r2SCAN+rVV10 with independent particles and HSE06's gap, where absorption reaches 1 per μm predicts that orthorhombic CuGeO3 (structure relaxed with r2SCAN+rVV10) has a theoretical optical gap of 3.91 eV. In the lab, it shows a band gap of 3.5 eV (orthorhombic chain germanate, optical absorption). r2SCAN with independent particles and HSE06's gap, where absorption reaches 1 per μm predicts that chalcopyrite ZnGeAs2 (at the r²SCAN equilibrium geometry) has a theoretical optical gap of 1.16 eV. As measured, it has a band gap of 1.15 eV. r2SCAN with independent particles and G0W0's gap, where absorption reaches 1 per μm gives monoclinic Ga2O3 (at the r²SCAN equilibrium geometry) (remark: by direct transitions alone, 0.15 eV above the indirect gap) a theoretical optical gap of 4.99 eV. In the lab, it shows a band gap of 4.6 eV (beta, monoclinic, powder, 300 K, diffuse reflectance). r2SCAN with independent particles and HSE06's gap, where absorption reaches 1 per μm gives beta-Ga2Se3 (at the r²SCAN equilibrium geometry) a theoretical optical gap of 2.26 eV. Experimentally, Ga2Se3 (Cc) has a band gap of 2.28 eV (optical absorption edge). r2SCAN+rVV10 with independent particles and HSE06's gap, where absorption reaches 1 per μm gives antifluorite Na2Se (structure relaxed with r2SCAN+rVV10) a theoretical optical gap of 3.06 eV.